A free-standing 2D crystal of AlBN2 was studied in HSEsol, where its IP equals 6.30 eV. Li substituting for Ag in L12 AgAu3 (Pm-3m) (1 in 8) was studied in r²SCAN, where its density of electronic states g(E) within roughly 0.4 eV on either side of the Fermi level equals 0.270 states/eV per atom. Within GGA-PBEsol, a neutral vacant Mg site (4-fold site) in rhombohedral magnesium gallium oxide (#160) (28-atom cell) is found to have a theoretical maximum gap around the Fermi energy of 1.820 eV and a theoretical highest occupied to lowest unoccupied eigenvalue gap of 0.000 eV. A free-standing 2D crystal of rhombohedral WSSe (#160) (3 layers) was studied in GGA-PBE (remark: doubtful), where its IP equals 5.63 eV. monoclinic Sc5AlN6 (#12) was studied in PET-MAD-S 1.6+D3(BJ) (machine-learned potential), where its average volume per atom equals 10.7 Å³/atom. The (11-20) facet of rhombohedral ordered CsBr0.5Cl0.5 (#166) (5.0 Å film) was studied in LAK (remark: doubtful: it includes the strain energy of another functional's geometry), where its surface energy equals 0.22 J/m^2. Within vdW-DF-cx, a free-standing 2D crystal of monoclinic ordered W0.5Mo0.5S1.5Se0.5 (#6) (2 layers) (remark: doubtful) is found to have an IP of 5.56 eV. Within PET-MAD-S 1.6 (machine-learned potential), θ-Al2Cu (#140) is found to have an average volume per atom of 14.5 Å³/atom. In experiments on it, the volume is 14.96 Å³/atom (diffraction). Within r²SCAN, neutral antisite P on the Ga sublattice in gallium monophosphide (32-atom cell) is found to have a theoretical maximum gap around the Fermi energy of 0.740 eV and a theoretical highest occupied to lowest unoccupied eigenvalue gap of 0.382 eV. In the lab, undoped GaP (F-43m) shows a band gap of 2.35 eV (an indirect gap, at 1.3 K). Within optB86b-vdW, a film with its surfaces parallel to the (0001) planes of ordered Mg0.75Cd0.25 (about 10 Å thick, with Pd for the outermost Cd) is found to have a work function of 4.01 eV. CuCr2Se4 (I41/amd) was studied in DFT-LDA, where its unit cell dimension a equals 7.136 angstrom and its cell length c equals 10.10 angstrom. Within GGA-PBE, neutral antisite Li on the Ti sublattice in tetragonal LiTiO2 (#141) (32-atom cell) is found to have a mean outward NN displacement Δr around the defect of 0.061 angstrom and a maximum displacement of a host atom from its unrelaxed position of 0.180 angstrom. The (11-20) facet of hexagonal GdZnSi (#187) (6.1 Å film) was studied in GGA-PBEsol, where its magnetic moment equals 2.42 μB/atom. A neutral W-on-Nb antisite in a sheet of NbWS4 (36-atom cell, from the pure elements) was studied in r²SCAN (remark: doubtful: it includes the strain energy of another functional's geometry), where its energy of formation equals 0.84 eV. Within TPSS, orthorhombic BaSrCoNiO5 (#47) (remark: doubtful: it includes the strain energy of another functional's geometry) is found to have a formation energy from the elements of -1.75 eV/atom. Within GGA-PBEsol, scheelite-type lead molybdenum oxide is found to have an average volume per atom of 14.5 Å³/atom. Experiment gives it a volume of 14.88 Å³/atom (diffraction). The (100) facet of alpha-cristobalite-like carbon dioxide (4.1 Å film) was studied in HSE06@PBE, where its IP equals 9.46 eV. A Zr dopant on a Sc site in orthorhombic scandium monosulphide (#71) (under -0.75% of biaxial strain in the (110) plane, 12.5% Zr) was studied in DFT-LDA, where its density of electronic states g(E) within roughly 0.4 eV on either side of the Fermi level equals 0.511 states/eV per atom. triclinic Li4H4SeSO10 (#1) was studied in PBE+D3(BJ), where its enthalpy of mixing ΔH_mix from the P21 end members Li2H2SeO5 and Li2H2SO5 equals 0.834 meV per atom. Within SCAN, MnP-type platinum monogermanide is found to have a density of electronic states g(E) within roughly 0.4 eV on either side of the Fermi level of 0.244 states/eV per atom. Within DFT-LDA, a free-standing 2D crystal of rhombohedral ordered GaTe0.5Se0.5 (#160) (1 layer) is found to have a cleavage energy Ecl of 0.16 J/m^2. orthorhombic Th3Rh3AlGa2 (#38) was studied in PET-MAD-S 1.6 (machine-learned potential), where its formation energy from the elements equals -0.98 eV/atom. Within GGA-PBEsol, the (100) surface of Fe4Ni (C2/m) (11.5 Å film) is found to have a density of electronic states g(E) within roughly 0.2 eV on either side of the Fermi level of 1.126 states/eV per atom, a spin polarisation near the Fermi level of -41.15 % and a largest single-site spin moment (m_max) of 2.736 μB. A Cd dopant on a Cu site (site 4 of 4) in orthorhombic PdCu7 (#47) (3.57% Cd) was studied in DFT-LDA, where its density of electronic states g(E) within roughly 0.4 eV on either side of the Fermi level equals 0.293 states/eV per atom. Within GGA-PBEsol, monoclinic ordered Mg0.5Cd0.25Zn0.25O (#6) is found to have a unit cell dimension a of 5.320 angstrom, a unit-cell edge length b of 3.329 angstrom, a cell length c of 5.816 angstrom, a density of 4.682 g/cm³, a nearest-neighbor distance averaged over all atoms of 1.990 angstrom and a cell angle beta (conventional cell) of 90.42 deg. The (110) surface of TiGeSi (F222) (6.4 Å film) was studied in GGA-PBEsol, where its work function equals 4.67 eV. monoclinic NbTi3O8 (#10) was studied in GGA-PBE (remark: doubtful), where its density of electronic states g(E) within roughly 0.4 eV on either side of the Fermi level equals 0.344 states/eV per atom. Within GGA-PBE, the (101) facet of tetragonal PtAl (#123) (12.8 Å film) is found to have a surface energy of 1.00 J/m^2. Within GGA-PBE, a P dopant on an O site (next to 1 Nb) in B-diniobium pentoxide (1 in 20) is found to have a theoretical maximum gap around the Fermi energy of 1.033 eV and a theoretical highest occupied to lowest unoccupied eigenvalue gap of 0.000 eV. When undoped Nb2O5 (phase not stated) is measured, the band gap is 3.4 eV (approximate). The (110) facet of cubic Li2AgPb (#216) (7.0 Å film) was studied in GGA-PBEsol, where its surface energy equals 0.74 J/m^2. Within GGA-PBEsol, a Mn dopant on a Fe site in tetragonal FePt2Co (#123) (1 in 8) is found to have a density of electronic states g(E) within roughly 0.4 eV on either side of the Fermi level of 0.891 states/eV per atom, a spin polarisation near the Fermi level of -30.91 %, a total magnetic moment per cell of 44.19 μB and a largest single-site spin moment (m_max) of 3.330 μB. Within GGA-PBE, monoclinic ordered Hf0.5Zr0.5GeSiN4 (#6) is found to have an average volume per atom of 13.4 Å³/atom.